Simulation summary

vacancy-ordered double perovskite cesium hexachloroplatinate was studied in HSE, where its computed energy band gap equals 3.4 eV. In experiments on it, the optical gap is 2.16 eV (powder). Within HSE, PdI₂Br in No. 15 is found to have a computed energy band gap of 0.4 eV. Ni₃VSb₄ in No. 194 was studied in r²SCAN, where its atomic volume equals 18 A^3/atom. NiFeB₂ in No. 31 was studied in r²SCAN, where its rigidity modulus equals 139 GPa and its Young's modulus E equals 354 GPa. Within GGA-PBEsol, CoLiK₂H₆ in No. 225 is found to have a magnetic moment per atom of 0.0 μB per atom. Within r2SCAN+rVV10, imiterite (HgAg₂S₂) in No. 14 is found to have a computed energy band gap of 0.9 eV. Within r²SCAN, MnSiN₂ (manganese silicon nitride) in No. 122 is found to have an atomic volume of 11 A^3/atom. In experiments on MnSiN2 (Pna21), the volume is 10.83 Å³/atom (diffraction). Within HSEsol, CuSiB6 in Pbca is found to have a magnetic moment per atom of 0.0 μB per atom. Within r2SCAN+U, MgB₂O₄ (magnesium metaborate) in No. 82 is found to have a crystallographic density Dx of 3.16 g cm⁻³. NiCs₂As₂ in No. 63 was studied in r2SCAN+rVV10, where its B0 equals 23 GPa. Within r²SCAN, MnO(OH) (manganese oxyhydroxide) in No. 8 is found to have an atomic volume of 9 A^3/atom. Experiment gives MnO(OH) (Pnma) a volume of 8.72 Å³/atom (diffraction). Within r²SCAN, ThCo3Cu2 in P6/mmm is found to have an atomic volume of 15 A^3/atom. LaNi₂B₂C (lanthanum nickel borocarbide) in No. 139 was studied in r²SCAN, where its crystallographic density Dx equals 6.90 g cm⁻³, its formation energy ΔEcp relative to the most competing phases equals 3 meV/atom, its cohesive energy (E_coh) equals 6.01 eV/atom and its density of states at the Fermi level equals 0.36 per eV per atom. Within HSE, S₂O₃Cl₄ in No. 143 is found to have a computed energy band gap of 3.4 eV. Within r²SCAN, Zn₂CuNi in No. 225 is found to have a rigidity modulus of 40 GPa and a Young's modulus E of 110 GPa. Within r²SCAN, Ni₃V₂Si in No. 194 (without spin polarization) is found to have a B0 of 235 GPa.